Computed values

At the LDA level, PbSnSSe in R3m ((0001) biaxial strain, ε = +0.8%) shows a mean atomic volume of 25.9 Å^3/atom.
In experiments on ZnS (P63mc), the volume is 19.81 Å³/atom (diffraction). At the LDA level, wurtzite ZnS in P63mc shows a mean atomic volume of 18.7 Å^3/atom.
According to r2SCAN, Pd₄GeSi in P-6 ((0001) biaxial strain, ε = -1.5%) has a mean atomic volume of 14.5 Å^3/atom.
At the PET-OMat-S (machine-learned potential) level, Ca2FeNiO6 in P4/mmm shows a mean atomic volume of 11.1 Å^3/atom.
Experimentally, CrVO4 (Cmcm) has a volume of 11.38 Å³/atom (diffraction). At the PBE level, chromium(III) vanadate (CrVO₄) in I4₁md shows a mean atomic volume of 9.9 Å^3/atom.
At the MACE-MPA-0 (machine-learned potential) level, KScPb₂O₆ in Amm2 (pressurized to 10 GPa) shows a mean atomic volume of 14.4 Å^3/atom.
According to vdW-DF-cx, HfPN₃ in Amm2 has a mean atomic volume of 14.4 Å^3/atom.
According to PBEsol, Si₅Ge₂Sn₃ in R3m ((0001) biaxial strain, ε = -3%) has a mean atomic volume of 23.5 Å^3/atom.
At the PBE level, GeSiO4 in P21/c (+1% uniaxial strain along [100]) shows a mean atomic volume of 8.8 Å^3/atom.
At the r2SCAN level, SnGe2Si3N8 in Pm (at 10 GPa) shows a mean atomic volume of 11.3 Å^3/atom.
At the PBEsol level, VTiC₂ in P-6m2 shows a mean atomic volume of 11.0 Å^3/atom.
At the PBEsol level, GaAlAsSb in R3m shows a mean atomic volume of 25.8 Å^3/atom.
At the PET-MAD-S 1.6 (machine-learned potential) level, monoclinic lithium metavanadate (+3% uniaxial deformation along [001]) shows a mean atomic volume of 11.7 Å^3/atom.
According to MACE-MPA-0 (machine-learned potential), Ti4CrN5 in R-3m (at 3 GPa) has a mean atomic volume of 9.2 Å^3/atom.
According to r2SCAN, Co₃Pt₂Si₁₀ in I4/mmm has a mean atomic volume of 13.7 Å^3/atom.
At the CHGNet 0.3.0+D3(BJ) (machine-learned potential) level, Zr₂GeSiO₈ in P3 (-0.75% uniaxial deformation along [11-20]) shows a mean atomic volume of 24.0 Å^3/atom.